* NaHSe in Ama2, no. 40: r²SCAN mass density 2.59 g/cm³, energy above the lowest-energy combination of other phases 8 meV per atom, cohesive energy 2.68 eV/atom
* Eu2SiS4 in P21, no. 4: PBE mass density 4.52 g/cm³, energy above the lowest-energy combination of other phases -4 meV per atom, cohesive energy 4.50 eV/atom; vs expt.: Eu2SiS4 (monoclinic, P21/m): density 4.561 g/cm³ (single crystal, calculated from X-ray cell)
* Ca2Pt6B3 in P-6m2, no. 187: r²SCAN calculated band gap 0.00 eV
* Li7CuFe2O10 in C2/m, no. 12: r2SCAN+U mass density 3.84 g/cm³, energy above the lowest-energy combination of other phases 17 meV per atom
* Li2Hf3O7 in P21, no. 4: HSE06 enthalpy of formation -3.20 eV/atom
* PtSc4Te5 in C2/m: optB86b-vdW magnetization M 0.00 Bohr magnetons per atom
* Li3TlTiSe4 in P-43m: r2SCAN+rVV10 enthalpy of formation -1.16 eV/atom
* RbTlCa2F6 in Fm-3m, no. 225: r2SCAN0 calculated minimum direct band gap 7.83 eV, mass density 4.60 g/cm³, energy above the lowest-energy combination of other phases 25 meV per atom
* K3Mg4Se4Br3 in Amm2: r2SCANh magnetization M 0.00 Bohr magnetons per atom
* ScCuSi in P63/mmc, no. 194: r²SCAN atomic volume 15.9 A^3/atom
* Bi2Mn2Se5 in P-3m1, no. 164: HSE06 calculated band gap 0.78 eV
* MgF2 in C2/m: HSE06 atomic volume 12.8 A^3/atom; vs expt.: MgF2 (P42/mnm): volume 10.87 Å³/atom (diffraction)
* ordered Cs0.5Rb0.5Te in P-6m2, no. 187: r²SCAN atomic volume 51.7 A^3/atom
* KAgO in Cmc21: PBEsol enthalpy of formation -0.75 eV/atom
* YB3C3 in R-3c, no. 167: r²SCAN atomic volume 11.4 A^3/atom
* CsTlSn2Se6 in P1: r2SCAN+rVV10 mass density 5.41 g/cm³, energy above the lowest-energy combination of other phases 5 meV per atom, cohesive energy 3.24 eV/atom
* TiAlGe in I41/amd, no. 141: r²SCAN atomic volume 16.0 A^3/atom
* Gd4BiO4Cl in Cmmm, no. 65: r2SCAN+rVV10 atomic volume 19.2 A^3/atom
* MnNbBO5 in C2/c: r2SCAN+U mass density 4.68 g/cm³
* LiNiCoO3 in C2/m, no. 12: r2SCAN+U atomic volume 8.5 A^3/atom
* InIr3S6 in Pc, no. 7: r²SCAN calculated band gap 1.10 eV
* Ba3GeSi2O9 in Amm2, no. 38: r²SCAN magnetization M 0.00 Bohr magnetons per atom
* Ag2PrO4 in I41/a: PBE (remark: 4f moments left out) magnetization M 0.10 Bohr magnetons per atom
* CaNiC2 in Amm2, no. 38: PBE calculated band gap 0.00 eV